{"compound": "NiSi2", "space_group": "Fm-3m", "system": "-0.75% biaxial strain in the (001) plane", "method": "MACE-MPA-0 (machine-learned potential)", "cell volume per atom [Å³ per atom]": 13.4, "experiment": "unstrained NiSi2 (Fm-3m): volume 13.17 Å³/atom (diffraction)"}
{"compound": "TaTi2S4Se2", "space_group": "P-3m1", "method": "PBE+D3(BJ)", "cell volume per atom [Å³ per atom]": 19.1}
{"compound": "SiSe2", "space_group": "P3221", "method": "PBEsol", "cell volume per atom [Å³ per atom]": 24.8, "experiment": "SiSe2 (Ibam): volume 28.28 Å³/atom (diffraction)"}
{"compound": "Ta3VO10", "space_group": "Amm2", "system": "+0.8% biaxial strain in the (001) plane", "method": "PBEsol", "cell volume per atom [Å³ per atom]": 16.5}
{"compound": "InAlPSb", "space_group": "R3m", "method": "LDA", "cell volume per atom [Å³ per atom]": 26.4}
{"compound": "Rb2Pd3Se4", "space_group": "Fddd", "system": "+1% uniaxial strain along [010]", "method": "PET-MAD-S 1.6 (machine-learned potential)", "cell volume per atom [Å³ per atom]": 27.4}
{"compound": "Zr2TiSiO8", "space_group": "Cmmm", "system": "-1% uniaxial strain along [100]", "method": "r²SCAN", "cell volume per atom [Å³ per atom]": 10.9}
{"compound": "SiZrN2", "space_group": "P4/mmm", "method": "r²SCAN", "cell volume per atom [Å³ per atom]": 11.4}
{"compound": "SrNiSnH", "space_group": "P4/nmm", "system": "+2.4% biaxial strain in the (100) plane", "method": "LDA", "cell volume per atom [Å³ per atom]": 18.7}
{"compound": "TiSi2O6", "space_group": "C2", "method": "PBE", "cell volume per atom [Å³ per atom]": 14.5}
{"compound": "GdPr2Ga12", "space_group": "Immm", "method": "PBE+U", "cell volume per atom [Å³ per atom]": 20.6}
{"compound": "ordered Sn0.2Ge0.1Si0.7", "space_group": "Cm", "system": "+2% biaxial strain in the (010) plane", "method": "PBE", "cell volume per atom [Å³ per atom]": 24.1}
{"compound": "Cd4Hg2S3Se3", "space_group": "P3m1", "method": "PET-OMat-S (machine-learned potential)", "cell volume per atom [Å³ per atom]": 28.3}
{"compound": "Al3B5N8", "space_group": "Pmm2", "system": "at 1.5 GPa", "method": "LDA", "cell volume per atom [Å³ per atom]": 9.4}
{"compound": "Pd2InSb", "space_group": "P21", "system": "at 4 GPa", "method": "PBE", "cell volume per atom [Å³ per atom]": 18.6}
{"compound": "tantalum mononitride", "space_group": "P63/mmc", "method": "RPBE", "cell volume per atom [Å³ per atom]": 11.1, "experiment": "volume 9.89 Å³/atom (diffraction)"}